Pt4Pd5Zn4, (110) film, about 14 Å thick (on the ordered crystal's own axes), with Au for the outermost Pt / DFT-PBEsol / electronic DOS in a window of about ±0.2 eV centered on the Fermi energy: 0.518 states/eV per atom
(112̄0) rhombohedral ordered InAs₀.₂Sb₀.₈ surface (R3̄m), 4.2 Å thick film / rev-vdW-DF2 (remark: doubtful: it includes the strain energy of another functional's geometry) / surface formation energy: 0.38 J/m²
orthorhombic CuInSbS₄ (Imma) / hybrid DFT (HSE06) / calculated bandgap: 0.00 eV
(100) tetragonal SnS surface (P4/nmm), 10.4 Å thick film / r2SCAN-L / electron affinity χ: 3.73 eV; vs measured: SnS (orthorhombic (GeS-type, Pnma)): electron affinity 3.78 eV ((100) face, photoemission plus optical absorption)
Ti4TaRu3Al2 (P4mm), (110) surface, 8.5 Å film / PET-MAD-S 1.6 (machine-learned potential) / surface formation energy: 2.10 J/m²
VPd6In (P4/mmm), Mo substituting for V, 1 in 4 / WC / electronic DOS in a window of about ±0.4 eV centered on the Fermi energy: 0.683 states/eV per atom / spin polarisation near the Fermi level: 35.92 % / net magnetic moment of the simulation cell (spin only): 2.737 Bohr magnetons / maximum spin magnetic moment on a single atom: 1.026 Bohr magnetons
triclinic Cu₄Cd₂Si₂Te₅S₃ (P1) / DFT (r2SCAN) / electron effective mass: 0.17 m_0
monoclinic W₂ReS₅Se (Cm), two-dimensional (2D) nanosheet, 2 ML / DFT (LDA) / electronic DOS in a window of about ±0.2 eV centered on the Fermi energy: 0.439 states/eV per atom
monoclinic V₂MoS₆ (C2/m), two-dimensional (2D) nanosheet, number of layers: 1 / r2SCAN+D3(BJ) / cleavage energy Ecl: 0.48 J/m²
tetragonal Na₂MnSiSe₄ (P4̄), Si(Mn)⁰ (site 2 of 2), simulation box of 32 atoms / evGW@r2SCAN / calculated widest gap in the density of states around EF: 2.889 eV / calculated E_LUMO − E_HOMO: 2.889 eV
tetragonal MgHf₃Pd₁₂ (P4/mmm), Co(Pd) (site 1 of 5), sublattice concentration 1/24 / DFT (r2SCAN) (remark: doubtful) / electronic DOS in a window of about ±0.4 eV centered on the Fermi energy: 0.274 states/eV per atom
φ-AgIn₂ (I4/mcm), Co(In), sublattice concentration 1/16 / r2SCAN+rVV10 / electronic DOS in a window of about ±0.4 eV centered on the Fermi energy: 0.431 states/eV per atom
tetragonal Hf₂Au₃ (P4/nmm) / PET-OMat-S (machine-learned potential) / cell volume per atom: 19.0 Å3/atom
tetragonal YPt₆Ga (P4/mmm), Sn(Ga), sublattice concentration 1/4 / DFT-PBEsol / electronic DOS in a window of about ±0.4 eV centered on the Fermi energy: 0.572 states/eV per atom
(010) tetragonal Hf₂RuPdBi₂ surface (I4̄2d), 9.0 Å thick film / hybrid DFT (HSE06) / calculated bandgap: 0.16 eV
cubic Ag₃Te (Pm3̄m), V(Te)⁰, simulation box of 32 atoms / OFR2 / electronic DOS in a window of about ±0.4 eV centered on the Fermi energy: 0.262 states/eV per atom
(112̄0) trigonal PtB surface (P3̄m1), 6.1 Å thick film / r2SCAN+SOC / work function: 5.02 eV
Fe2Co3Ni2 (C2/m), (100) surface, 7.7 Å film / TM (remark: doubtful: it includes the strain energy of another functional's geometry) / surface formation energy: 3.11 J/m²
hexagonal Zr₅Ge₃ (P6₃/mcm), Ti(Zr) (15-fold site), sublattice concentration 1/20 / DFT (r2SCAN) / a: 8.064 angstrom / unit cell dimension c: 5.610 angstrom / mean distance between the dopant and its 15 nearest neighbours: 3.231 angstrom / volumetric strain based on volume per atom: -0.739 %
Mg2Zn2S3Te (Cm) / DFT (r2SCAN) / electron effective mass: 0.22 m_0
(101̄0) rhombohedral Ni₃Se₂ surface, 6.9 Å thick film / r2SCAN+rVV10 / work function: 5.08 eV
monoclinic Au₈In (C2/m), Cᵢ⁰, In-rich limit, 27-atom supercell / GAM (remark: doubtful: it includes the strain energy of another functional's geometry) / formation energy E_f: 5.96 eV
rhombohedral YSc₄Al₃N₈ (R3m) / DFT-PBEsol / E_form: -1.66 eV/atom
(100) orthorhombic MgCd₂Hg₂S₅ surface (Imm2), 8.2 Å thick film / DFT (r2SCAN) / surface formation energy: 0.40 J/m²
tetragonal Sn₃PbSSe₂Te (I4/mmm) / DFT (r2SCAN) / E_form: -0.41 eV/atom
Ta3MnRu2 (P4/mmm), (110) surface, 8.6 Å film / r2SCAN-L / electronic DOS in a window of about ±0.2 eV centered on the Fermi energy: 0.769 states/eV per atom
15R-SiC, S(C) (site 2 of 5), sublattice concentration 1/35 / MACE-MPA-0+D3(BJ) (machine-learned potential) / energy of substitution: 1.42 eV
half-Heusler MgPdSb (F-43m), (110) surface, 6.6 Å film / DFT (r2SCAN) / electronic DOS in a window of about ±0.2 eV centered on the Fermi energy: 0.659 states/eV per atom
Ba2NiSbO6 (Fm-3m) / PET-OMAD-S (machine-learned potential) / bulk modulus B0: 143 GPa
hexagonal Ni₂AsSe₂ (P6₃/mmc), two-dimensional (2D) nanosheet, 2 ML / r2SCAN+D3(BJ) / cleavage energy Ecl: 0.63 J/m²
δ-WN (P6̄m2), Al(W), sublattice concentration 1/18 / DFT-PBEsol / energy of substitution: -1.65 eV
hexagonal Ga₂S₃ (P6₁), Li(Ga) (site 1 of 2), sublattice concentration 1/12 / DFT (r2SCAN) / energy of substitution: 0.38 eV